Compound, Space group, Case, Method, Remark, Result, observed
triclinic Cs₃NiO₆, "P1, No. 1", -, r2SCAN+U, -, net spin moment 0.30 μB/atom, -
orthorhombic CuY₃Na₂Ge₃, "Amm2, No. 38", -, r2SCAN meta-GGA, -, bulk modulus B_0 54 GPa, -
hexagonal Be₂Rh₃Sr, "P6/mmm, No. 191", -, r2SCAN meta-GGA, -, average volume per atom 14.7 Å³/atom, -
SrNBr, C2/m, -, r2SCAN meta-GGA, -, highest magnetic moment on any atom 0.07 μ_B; μ_0M 0.03 T; absolute spin polarisation at the Fermi level 44 %; energy by which FM order is favored over the best competing order 12.5 meV per magnetic atom, -
orthorhombic Ti₂BiKO₆, "Pmm2, No. 25", -, r2SCAN+U, -, net spin moment 0.00 μB/atom, -
monoclinic PdFeGe₂, "P2₁/m, No. 11", -, r2SCAN meta-GGA, -, ΔH_f -0.17 eV/atom, -
tetragonal MnBa₃Te₄Br, "I4/mcm, No. 140", -, DFT (PBE), -, mass per unit volume 5.36 g/cm³; energy relative to competing phases 88 meV atom⁻¹; cohesive energy 3.64 eV/atom; electronic DOS g(E_F) 0.61 per eV per atom, -
Sr2CoO3Cl, P21/m, -, r2SCAN+U+rVV10, -, highest magnetic moment on any atom 2.78 μ_B; μ_0M 0.00 T; energy by which FM order is favored over the best competing order -215 meV per magnetic atom, "Sr2CoO3Cl (P4/nmm): ordered moment 2.82 μB (for Co, 3 K, neutron powder diffraction)"
MnBr2, P-3m1, "double counting: following, kelvin: 600", "PBEsol+DMFT at 600 K, paramagnetic", -, paramagnetic bandgap E_g calculated with DMFT 4.4 eV; largest PM-state long-lived site magnetic moment along one axis calculated with DMFT 4.9 μ_B; largest DMFT instantaneous on-site magnetic moment (z component) 4.87 μ_B, "MnBr2 (P-3m1): band gap 5.1 eV (film, 2 layers, 1.7 K, scanning tunnelling spectroscopy)"
tetragonal ErLiO₂, "I4/mcm, No. 140", -, HSE06 hybrid DFT, 4f levels left out, theoretical minimum vertical gap between the valence and conduction bands 2.79 eV, -
orthorhombic FeCdOCl₃, "Cmcm, No. 63", -, r2SCAN+U, -, average volume per atom 20.4 Å³/atom, -
Pb5O4S, P21/m, -, r2SCAN+rVV10, -, mass per unit volume 8.92 g/cm³; cohesive energy 4.12 eV/atom, -
monoclinic VO₂H, "Pc, No. 7", -, r2SCAN+U, -, average volume per atom 8.3 Å³/atom, -
rhombohedral Eu₆TeO₁₂, "R-3, No. 148", -, r2SCAN meta-GGA, -, average volume per atom 14.4 Å³/atom, -
orthorhombic Ga₂Mg₅, "Ibam, No. 72", -, DFT (PBE), -, theoretical electronic band gap 0.00 eV, -
tetragonal Au₂Cs₄O, "I-42m, No. 121", -, r2SCAN meta-GGA, -, electronic part of the relative permittivity at the r²SCAN level 4.69, -